Formula, Symmetry, Case, Theory, Remark, Result, lab value
WVAs2Cl2, P-6m2, at 6 GPa, PBE+D3(BJ), -, relative change in volume ΔV/V_0 -7.324 %, -
Zn2Si2C3, "R3m, rhombohedral", -, DFT (PBEsol), -, crystal density 4.755 g/cm³; average nearest-neighbor distance 1.908 Å; a 3.245 Å; c lattice constant 25.62 Å; avg. NN distance at the Si site (4 neighbors) 1.955 Å, -
LaMn2Si2, "I4/mmm, tetragonal", -, DFT (PBE), -, a 4.010 Å; c lattice constant 10.63 Å; crystal density 5.924 g/cm³; average nearest-neighbor distance 2.537 Å; minimum first-shell distance around Mn 2.385 Å; distance from Mn to its farthest first-shell neighbor 2.385 Å, "a = 4.108, c = 10.685 Å (diffraction)"
Cd2SbI, "P4/mmm, tetragonal", -, DFT (PBE), -, crystal density 6.531 g/cm³; average nearest-neighbor distance 3.092 Å; a 4.413 Å; c lattice constant 6.183 Å; avg. NN distance at the Cd site (6 neighbors) 3.111 Å, -
Ta2NbN3, "P-6, hexagonal", ε_biax = -0.5% in the (10-10) plane, DFT-LDA, doubtful, density of states within about 0.2 eV of the Fermi energy 0.107 states/eV per atom, -
Sn2Ge2SSeTe2, "Pm, monoclinic", -, rev-vdW-DF2, -, volume 27.3 Å³ per atom, -
Hf2ZrCr2N5, "I4/mmm, tetragonal", -, DFT (PBE), -, crystal density 9.478 g/cm³; average nearest-neighbor distance 2.094 Å; a 3.155 Å; c lattice constant 21.91 Å; avg. NN distance at the Cr site (6 neighbors) 2.176 Å, -
CaGa2, "P6/mmm, hexagonal", P-3m1 before relaxation, PET-MAD-S 1.6 (machine-learned potential), doubtful: it relaxed to a cell whose proportions differ from the given one's by over 8%, E − E(R-3m) -174.6 meV per atom, -
FePt2Ni, "P4/mmm, tetragonal", -, DFT (PBE), -, a 3.864 Å; c lattice constant 3.683 Å; crystal density 15.24 g/cm³; average nearest-neighbor distance 2.669 Å; minimum first-shell distance around Ni 2.669 Å; distance from Ni to its farthest first-shell neighbor 2.732 Å, "a = 3.871, c = 3.635 Å (ferronickelplatinum), density = 15.39 g/cm³ (ferronickelplatinum, calculated from X-ray cell)"
Sb2WO6, "Aea2, orthorhombic", -, HSE06@PBE, -, calculated E_g (direct) 2.346 eV, "Sb2WO6 (P-1): band gap = 2.38 eV (nanostructure, UV-vis absorption edge of a suspension)"
CsCuO2, "Cmcm, orthorhombic", ε_biax = +1.5% in the (001) plane, DFT (PBEsol), without LO-TO splitting, maximum zone-center phonon frequency (no LO-TO splitting) 655 cm⁻¹, -
AgTe, "Fm-3m, cubic", -, MACE-MPA-0 (machine-learned potential), -, volume 25.2 Å³ per atom, AgTe (Pnma): volume = 25.74 Å³/atom (diffraction)
FeNiTi2O6, "R3, rhombohedral", ε_biax = +2% in the (0001) plane, DFT (PBE), -, out-of-plane strain normal to (0001) -1.859 %, -
Y2In3N5, "R-3m, rhombohedral", -, MACE-MPA-0 (machine-learned potential), -, G_H 75.36 GPa; VRH-averaged elastic modulus E 191.9 GPa; elastic stiffness c11 272.9 GPa; elastic stiffness c12 98.21 GPa; elastic stiffness c13 71.95 GPa; elastic stiffness c33 245.6 GPa, -
InGaN2, P3m1, -, GW (G0W0 from PBE), -, calculated E_gap 0.77 eV, "In0.5Ga0.5N (alloy, wurtzite, P63mc): band gap = 1.75 eV (film, 295 K, optical absorption)"
CoNi3Si8, Cmmm, +4.5% uniaxial strain along [010], PET-MAD-S 1.6 (machine-learned potential), -, ΔE vs. the undeformed cell 12.76 meV per atom; axial stress under uniaxial loading (tensile positive) 6.681 GPa, -